DFT results

1. SrCaMg4Pt2 (space group Pm): HSE06 volume per atom 24.0 Å3/atom
2. monoclinic AgNiO2 (100) (space group C2/m, #12), film thickness 10.4 Å: r2SCAN largest local magnetic moment (spin contribution) 0.828 Bohr magnetons
3. Sr3BeN2O (space group P4/mmm), Mg substituting for Be, 1 in 4: MS1 calculated widest DOS gap near the Fermi level E_F 0.880 eV, calculated occupied-unoccupied gap 0.880 eV
4. tetragonal Mg3IrAu2 (space group P4/mmm, #123): r2SCAN E_form -0.53 eV atom⁻¹
5. Ag2GeSiS4 (space group Pmn21): r2SCAN (remark: doubtful) hole effective mass m_h* harmonically averaged over directions 0.522 m0
6. hexagonal Ca5Ir3S12 (space group P-62m, #189): PBEsol volume per atom 19.5 Å3/atom
7. orthorhombic Y5Ge6 (space group Cmmm, #65), Sb substitutional on Ge (Sb_Ge) (9-fold site), sublattice concentration 1/18: PBEsol DOS within ~0.4 eV of E_F 0.438 states/eV per atom
8. CuBS2 (space group I-42d): TPSSh calculated widest DOS gap near the Fermi level E_F 2.460 eV, calculated occupied-unoccupied gap 2.460 eV; vs experiment: band gap = 3.61 eV (powder, UV-Vis diffuse reflectance)
9. tetragonal Ti4O5 (space group I4/m, #87), Pb substitutional on Ti (Pb_Ti), sublattice concentration 1/16: PBEsol DOS within ~0.4 eV of E_F 0.468 states/eV per atom
10. orthorhombic CaZnIn4 (110) (space group Cmcm, #63), film thickness 8.6 Å: PBEsol surface energy γ 0.65 J/m^2
11. VNi, (110) film, about 9 Å thick ({100} on the underlying cubic axes), with Co for the outermost Ni: PBEsol calculated band-gap energy 0.00 eV
12. tetragonal NbMo2CrN2 (space group P4mm, #99): PBEsol+SOC DOS within ~0.4 eV of E_F 0.517 states/eV per atom, largest local magnetic moment (spin contribution) 1.994 Bohr magnetons, maximum absolute site-resolved orbital moment m_orb 0.042 Bohr magnetons
13. rhombohedral TaW2Mo2 (space group R-3m, #166): HSE06 (remark: doubtful: it includes the strain energy of another functional's geometry) E_form -0.07 eV atom⁻¹
14. monoclinic Pd4AuIn (100) (space group C2/m, #12), film thickness 12.6 Å: HSE06 DOS within ~0.2 eV of E_F 0.274 states/eV per atom
15. rhombohedral Ta3NbMoS10 (space group R3m, #160), neutral S vacancy defect (Vac_S) (site 4 of 10), relative to the pure elements, supercell of 45 atoms: r²SCAN+D3(BJ) E_form 2.97 eV
16. CuAl4 (space group R-3m), (0001) surface, 11.1 Å film: r2SCAN electron work function 3.94 eV